[DFT (PBEsol)] 2H-gallium phosphide, biaxial ε∥ = +0.75%, (10-10) plane: average volume per atom = 20.3 Å³/atom [experiment: unstrained GaP (F-43m): volume = 20.24 Å³/atom (diffraction)]
[HSE06+D3(BJ)] α-tin monoxide in P4/nmm, no. 129: average volume per atom = 16.5 Å³/atom [experiment: volume = 17.46 Å³/atom (diffraction)]
[DFT (r2SCAN)] Cd2Be2SeTe3 in P3m1: average volume per atom = 27.2 Å³/atom
[DFT (r2SCAN)] cubic perovskite strontium ferrate(IV) in Pm-3m, no. 221: average volume per atom = 11.2 Å³/atom
[hybrid DFT (HSE06)] orthorhombic Cu2HgGeSe2Te2 in Fmm2, no. 42, biaxial ε∥ = -0.8%, (010) plane: average volume per atom = 25.9 Å³/atom
[DFT (LDA)] stannite copper zinc silicon selenide: average volume per atom = 20.1 Å³/atom
[hybrid DFT (HSE06)] rhombohedral Cd2Sc2O5 in R3m, no. 160: average volume per atom = 13.9 Å³/atom
[PET-MAD-S 1.6 (machine-learned potential)] C2GeSi in P3m1: average volume per atom = 12.2 Å³/atom
[PET-OMAD-S (machine-learned potential)] Cd4HgS2Se3 in R3m: average volume per atom = 26.9 Å³/atom
[SevenNet-l3i5 (machine-learned potential)] cubic CaIr3B in Pm-3m, no. 221: average volume per atom = 15.2 Å³/atom
[DFT (PBEsol)] monoclinic SnGeSi2O8 in P2/m, no. 10: average volume per atom = 9.3 Å³/atom
[DFT (r2SCAN)] In3GaAlAs5 in Cm: average volume per atom = 26.1 Å³/atom
[rMS-RPBEl] YAlO3 in Pnma, +1.2% uniaxial strain along [100]: average volume per atom = 10.5 Å³/atom [experiment: unstrained YAlO3 (P63/mmc): volume = 12.34 Å³/atom (diffraction)]
[SCAN] Zr3Cu2AuAl3 in P-62m: average volume per atom = 17.0 Å³/atom
[DFT (r2SCAN)] arsenopyrite-type iridium pernitride, biaxial ε∥ = +1.2%, (010) plane: average volume per atom = 9.3 Å³/atom
[DFT (PBEsol)] HfPtPdCu in I-4m2: average volume per atom = 15.1 Å³/atom
[MACE-MPA-0 (machine-learned potential)] cubic InNbCu4 in F-43m, no. 216: average volume per atom = 14.3 Å³/atom
[hybrid DFT (HSE06)] trigonal CsNaHgF6 in P312, no. 149: average volume per atom = 21.5 Å³/atom
[vdW-DF3-opt2] triclinic Cs3RbPd2Te2Se2 in P1, no. 1: average volume per atom = 34.1 Å³/atom
[DFT (PBEsol)] Sr2AlNbO6 in Fm-3m, -1% biaxial strain in the (001) plane: average volume per atom = 11.6 Å³/atom
[HSE12s] monoclinic PbSi2Ge2 in Cm, no. 8: average volume per atom = 24.5 Å³/atom
[DFT (r2SCAN)] monoclinic K2Cd2OSe2 in C2/m, no. 12: average volume per atom = 25.4 Å³/atom
[DFT (PBEsol)] antiperovskite Ti3InN: average volume per atom = 14.3 Å³/atom
[SCAN] La2AgIn3 in P3m1, at 1.5 GPa: average volume per atom = 26.8 Å³/atom